Crystal, Space group, Case, Theory, Remark, Result, experimental value
Pd4Sn, Cmmm, -, r2SCAN meta-GGA, -, density of electronic states g(E) within roughly 0.2 eV on either side of the Fermi level 0.467 states/eV per atom, -
Ti2SSe3, No. 2, -, rev-vdW-DF2, -, ΔEf -1.2 eV atom⁻¹, -
monoclinic arsenic triselenide, No. 14, "(010) biaxial strain, ε = +2.25%", r2SCAN+D3(BJ), -, calculated electronic band gap 1.6 eV, "unstrained As2Se3 (P21/c): band gap 1.99 eV (single crystal, 10 K, electroabsorption)"
TiTaW6, No. 38, -, GGA-PBEsol, -, ΔEf -0.1 eV atom⁻¹, -
CsZn2BO3Cl2, No. 155, -, GW (G₀W₀@HSE06), -, calculated electronic band gap 6.9 eV, -
ZrPtGa2, Cmcm, -, GGA-PBEsol, -, Debye temperature ΘD from the average sound velocity 322.9 K, -
Au2ZrAl, No. 123, fixed Au2AgAl cell, HSE06 hybrid DFT, doubtful, density of electronic states g(E) within roughly 0.2 eV on either side of the Fermi level 0.526 states/eV per atom; average Fermi velocity 6.347 10⁵ m/s, -
BeCd3O4, I-42m, -, DFT-LDA, -, calculated minimum direct band gap 0.387 eV, -
WMoRhRu, No. 47, -, GGA-PBEsol, -, ΔEf -0.1 eV atom⁻¹, -
rhombohedral double perovskite Ba2BiTaO6, -, -, r2SCAN meta-GGA, doubtful: two programs disagree under PBEsol, static dielectric constant κ 115, -
ZnCuP, No. 189, -, HSE06 hybrid DFT, -, ΔEf -0.1 eV atom⁻¹, -
Ge3TiO8, P2/m, on the lattice of Ge3SiO8, r2SCAN meta-GGA, -, calculated electronic band gap 2.1 eV, -
RhCu2Al2, No. 156, -, PET-MAD-S 1.6 (machine-learned potential), -, elastic constant C44 52.33 GPa; Poisson's ratio (Voigt–Reuss–Hill average) 0.326; polycrystalline longitudinal sound velocity 5.547 km s⁻¹; transverse sound velocity vt of the polycrystalline aggregate 2.818 km s⁻¹; Debye temperature ΘD from the average sound velocity 387.5 K, -
ZnTl2SnP4, No. 121, -, MACE-MPA-0 (machine-learned potential), -, ΔEf 0.0 eV atom⁻¹, -
ScInO3, No. 31, -, GGA-PBEsol, -, effective mass of electrons 0.31 m₀, -
V2Ag2C, No. 166, -, r2SCAN+D3(BJ)-ATM, -, density of electronic states g(E) within roughly 0.2 eV on either side of the Fermi level 0.697 states/eV per atom, -